DFT results

BaCdSnH2 (space group P3m1) | PBEsol | formation energy -0.43 eV per atom
sodium sulfide (space group Fm-3m) | PET-OMat-S (machine-learned potential) | volume 23.6 Å³ per atom; vs observed: volume = 23.39 Å³/atom (diffraction)